We ran DFT-PBEsol on fluorite HfO2 and found that its cell volume per atom is 10.7 Å^3/atom. As measured, it has a volume of 11.15 Å³/atom (diffraction).
When VAl5 in R-3c, No. 167 is calculated with PET-MAD-S 1.6 (machine-learned potential), the cell volume per atom is 14.9 Å^3/atom.
We ran PBE+D3 on MgAlCH in P4/mmm, No. 123 (uniaxial strain ε = +1.5% along [110]) and found that its cell volume per atom is 9.9 Å^3/atom.
We ran DFT-PBEsol on CaSnO3 in R3m, No. 160 (at 8 gigapascals) and found that its cell volume per atom is 12.6 Å^3/atom. In the lab, CaSnO3 (Pm-3m) at ambient pressure shows a volume of 10.97 Å³/atom (diffraction).
When Co2PtPdSi2 in P-4m2, No. 115 (uniaxial strain ε = +1.5% along [001]) is calculated with DFT-PBE, the cell volume per atom is 14.0 Å^3/atom.
We ran optB88-vdW on hcp Al and found that its cell volume per atom is 16.9 Å^3/atom. In the lab, Al (Fm-3m) shows a volume of 16.60 Å³/atom (diffraction).
We ran CHGNet 0.3.0 (machine-learned potential) on Ge2Sn in Imm2, No. 44 (remark: doubtful: it relaxed to a cell whose proportions differ from the given one's by over 8%) and found that its cell volume per atom is 27.7 Å^3/atom.
When SnCSi2O8 in Imm2, No. 44 is calculated with MACE-MPA-0+D3(BJ) (machine-learned potential), the cell volume per atom is 10.4 Å^3/atom.